ZrNbCu₂Si₄ in P4mm, No. 99, neutral copper-on-silicon antisite (next to 4 Cu and 4 Zr), 32-atom supercell, elemental reference states; GGA-PBEsol; ΔEf: 2.0 eV
Li2ReO3 in R-3c, Nb substituting for Re, 1 in 8; HSE (remark: doubtful); net spin magnetisation per cell: 8 Bohr magnetons; highest spin moment of any atom: 2.609 Bohr magnetons
ZrTiPd₁₄ in P4/mmm, No. 123, neutral palladium monovacancy (site 2 of 5), 32-atom supercell, elemental reference states; HSE (remark: doubtful: it includes the strain energy of another functional's geometry); ΔEf: 1.3 eV
In₃GaTe₂Se₂, 2D sheet; HSE (remark: doubtful: it includes the strain energy of another functional's geometry); alloy formation energy referenced to the corresponding In₃GaSe₄ and In₃GaTe₄ sheets: 16.15 meV per atom
Ag2ClBr in Fmm2, (010) surface, 11.8 Å film; WC (remark: doubtful: it includes the strain energy of another functional's geometry); γ_surf: 0.1 J/m²
MgSc4Ag in P4/mmm; PET-OMat-S (machine-learned potential); bulk modulus B0: 54 GPa
FeGa₄Al in I4/mcm, No. 140, substitutional cadmium impurity at the aluminum site, sublattice concentration 1/4; GGA-PBEsol; density of electronic states g(E) within roughly 0.4 eV on either side of the Fermi level: 0.598 states/eV per atom; near-EF spin polarization: -17.92 %; net spin magnetisation per cell: 2.21 Bohr magnetons; highest spin moment of any atom: 0.758 Bohr magnetons
Mg₂Au₂Ag in P4/mbm, No. 127, neutral magnesium-on-silver antisite, 30-atom supercell, elemental reference states; vdW-DF2; ΔEf: -0.6 eV
CoSn₄ (100) surface in P4/nbm, No. 125, 12.4 Å thick film; HSE; work function Φ: 4.2 eV
BaCrO4 in I41/amd, (110) surface, 8.3 Å film; r²SCAN; γ_surf: 0.4 J/m²
HfVGa (100) surface in P4/nmm, No. 129, 7.4 Å thick film; GGA-PBEsol; density of electronic states g(E) within roughly 0.2 eV on either side of the Fermi level: 1.103 states/eV per atom
CdHg2Se3 in Cc, (010) surface, 6.5 Å film; HSE; calculated lowest direct band-gap energy E_dir: 1.628 eV
ZrO₂ (110) surface in C2/m, No. 12, 9.0 Å thick film; HISS+SOC; calculated electronic band gap: 6.6 eV; vs experiment: bulk ZrO2 (P21/c): band gap = 5.5 eV
MgAg5Ga6 in C2/m, neutral Mg-on-Ga antisite (site 2 of 2), 36-atom cell; LDA; density of electronic states g(E) within roughly 0.4 eV on either side of the Fermi level: 0.328 states/eV per atom
TiPtAl in P6₃/mmc, No. 194, substitutional germanium impurity at the aluminum site, sublattice concentration 1/12; r²SCAN; cell length a: 4.404 Å; length of lattice vector c: 5.447 Å; average distance from the impurity site to the 11 nearest atoms: 2.759 Å; volume change per atom: 0.209 %
Mg₆Ir₂Ag (112̄0) surface in P3̄m1, No. 164, 4.5 Å thick film; GGA-PBEsol; γ_surf: 0.9 J/m²